DFT results

Crystal, Space group, Functional, Bulk modulus [GPa], experiment
PbCl2-type ThS2, Pnma, r2SCAN, 96, bulk modulus 195 GPa
nickel silicide (NiSi), "Pmmn, #59", r2SCAN, 185, "bulk modulus 162 GPa (powder, 300 K, diamond anvil cell XRD to 44 GPa)"
intermetallic La2Y3Ru2, "C2/m, #12", r2SCAN, 47, -
Fe2Pd6Zn, Fmmm, r2SCAN, 170, -
yttrium cobalt antimonide (Y2CoSb), "P2_1/m, #11", r2SCAN, 72, -
SrSc(PO4)2, C2/m, r2SCAN, 62, -
intermetallic La2Mg4IrAu, "Amm2, #38", r2SCAN, 61, -
intermetallic SrIr2Al9, "I4_1/amd, #141", r2SCAN, 114, -
intermetallic Rh2Pt3Cu, "P4/mmm, #123", r2SCAN, 245, -
C6H10CuN8O6, "P-1, #2", r²SCAN+rVV10, 28, -
La3SbAsO, "P2_1/m, #11", r²SCAN+rVV10, 56, -
intermetallic Hf2In3, "P4/m, #83", r2SCAN, 99, -